When ordered Ba3Si0.5Ge0.5O (space group I-42m) (+1.5% uniaxial strain along [110]) is calculated with mBEEF, the E(ε) − E(0) is 0.892 meV per atom and the uniaxial normal stress (compression negative) is 0.756 GPa.
When KSbF6 (space group Fm-3m) (+1.5% uniaxial strain along [001], other dimensions held) is calculated with r2SCAN meta-GGA, the average electron effective mass is 1.08 m0.
When Li2CN2 (space group I4/mmm) (-0.5% biaxial strain in the (001) plane) is calculated with GGA-PBEsol, the computed electronic band gap is 3.7 eV.
We ran r2SCAN meta-GGA on Ba7Y3O2 (space group Cmmm) (remark: doubtful: it relaxed to a cell whose proportions differ from the given one's by over 8%) and found that its E_f is -0.7 eV per atom.
We ran EAM (force field) on Ta2MoCo9 (space group R3m) and found that its G_H is 55.50 GPa, its VRH-averaged elastic modulus E is 152.1 GPa, its elastic constant C11 is 277.7 GPa, its elastic constant C12 is 191.3 GPa, its elastic constant C13 is 125.5 GPa and its elastic constant C33 is 316.3 GPa.
When ordered Cd0.75Hg0.25S (space group Amm2) (-0.75% biaxial strain in the (010) plane) is calculated with HSE06 hybrid DFT, the V/N is 27 Å³/atom.
When Cu3NbS3Se (space group R3m) is calculated with PET-OMat-S (machine-learned potential), the G_H is 24.49 GPa, the VRH-averaged elastic modulus E is 60.67 GPa, the elastic constant C11 is 68.49 GPa, the elastic constant C12 is 19.31 GPa, the elastic constant C13 is 27.07 GPa and the elastic constant C33 is 64.64 GPa.
We ran Stillinger-Weber (force field) on ordered Cd0.5Hg0.25Zn0.25S (space group Pm) (Pm order with 46% unlike pairs) and found that its V/N is 24 Å³/atom.
We ran r²SCAN+rVV10 on FeRu3 (space group I4/mmm) (remark: not the ground state) and found that its magnetic moment is 0.5 μB/atom.
When Cr5Ru3 (space group Cmmm) is calculated with GGA-PBEsol, the lowest zone-center optical phonon frequency (negative if imaginary) is -105.9 cm-1.
We ran SevenNet-l3i5 (machine-learned potential) on Ti2VCr2N5 (space group R3m) and found that its V/N is 9 Å³/atom.
When CaMgCu2As2 (space group P-3m1) (on the lattice of CaMgCu2P2) is calculated with r2SCAN meta-GGA, the density of states within about 0.2 eV of the Fermi energy is 0.063 states/eV per atom.
When Al3P2As (space group C2/m) (C2/m order) is calculated with rVV10, the computed electronic band gap is 0.0 eV.
When As4SeO7 (space group P-1) is calculated with rev-vdW-DF2 (remark: doubtful), the average electron effective mass is 1.34 m0.
When CrSn12 (space group Im-3) is calculated with r2SCAN meta-GGA, the E_f is 0.2 eV per atom.
When C3Si2 (space group Imma) is calculated with GGA-PBEsol, the V/N is 10 Å³/atom.
We ran MACE-MPA-0 (machine-learned potential) on HfTi2Se6 (space group C2/m) (-2.4% biaxial strain in the (001) plane) and found that its E(ε) − E(0) is 6.415 meV per atom and its ⟨σ_∥⟩ (tension positive) is -1.769 GPa.
When K2NaTa3O9 (space group P-3m1) is calculated with HSE06+BSE, the n(589 nm) with excitonic effects is 2.336.
When Pb2SnZnTe4 (space group P4/mmm) (at 8 GPa) is calculated with GGA-PBEsol, the V/N is 27 Å³/atom.
When Lu2V2O7 (Fd-3m) is measured, the net moment is 0.176 μB/atom (at 5 K, by magnetisation measurements, on a polycrystal). We ran vdW-DF2 on pyrochlore Lu2V2O7 (space group Fd-3m) (at 8 GPa) and found that its magnetic moment is 0.2 μB/atom.
When Ru3NiGa4 (space group R-3m) is calculated with GGA-PBEsol, the density of states within about 0.2 eV of the Fermi energy is 0.334 states/eV per atom.
We ran PET-OMat-S (machine-learned potential) on Na3Ag3Zn2NiO6 (space group P31m) and found that its G_H is 11.65 GPa, its VRH-averaged elastic modulus E is 32.78 GPa, its elastic constant C11 is 95.11 GPa, its elastic constant C12 is 59.39 GPa, its elastic constant C13 is 34.29 GPa and its elastic constant C33 is 89.22 GPa.
We ran r2SCAN meta-GGA on CdMnSe2 (space group Cm) (-0.8% biaxial strain in the (001) plane) and found that its magnetic moment is 0.0 μB/atom.
We ran rev-vdW-DF2 on CuO2F (space group C222_1) (-3% biaxial strain in the (001) plane) and found that its V/N is 10 Å³/atom.
When Pb3SnSeSTe2 (space group Pm) (Pm order with 20% unlike pairs) is calculated with vdW-DF3-opt1 (remark: doubtful: it includes the strain energy of another functional's geometry), the ΔE relative to the Pm ordered structure (40% unlike pairs) is -2.751 meV per atom.
When ordered Sr0.2Ba0.8O (space group C2/m) is calculated with HSE06 hybrid DFT, the computed electronic band gap is 3.5 eV.
We ran PBEsol+DMFT on Sr2CoH5 (space group I4mm) and found that its largest long-lived d-shell local moment in the paramagnetic state is 0.129 Bohr magnetons and its largest instantaneous d-shell moment m_inst is 1.222 Bohr magnetons.
We ran AM05 on Mn3ZnC2 (space group P63/mmc) (spins ferromagnetic) and found that its density of states within about 0.4 eV of the Fermi energy is 0.619 states/eV per atom, its near-E_F spin polarization is -9.27 % and its highest spin magnetic moment among all atomic sites is 1.944 Bohr magnetons.
We ran r2SCAN meta-GGA on KAu2P (space group I-42d) and found that its V/N is 31 Å³/atom.
When W2VSnS8 (space group P3m1) is calculated with DFT-LDA, the density of states within about 0.4 eV of the Fermi energy is 0.427 states/eV per atom, the near-E_F spin polarization is 9.98 % and the highest spin magnetic moment among all atomic sites is 0.704 Bohr magnetons.
When Ti4CoCu3 (space group I4mm) (-1.6% biaxial strain in the (001) plane) is calculated with r2SCAN meta-GGA, the V/N is 14 Å³/atom.
We ran r²SCAN+D3(BJ) on Zr3S3Se2Te (space group Cm) (-3% biaxial strain in the (001) plane) and found that its largest Se–ligand distance in the first coordination shell is 2.693 Å and its relative change in the (001) interplanar spacing is 1.610 %.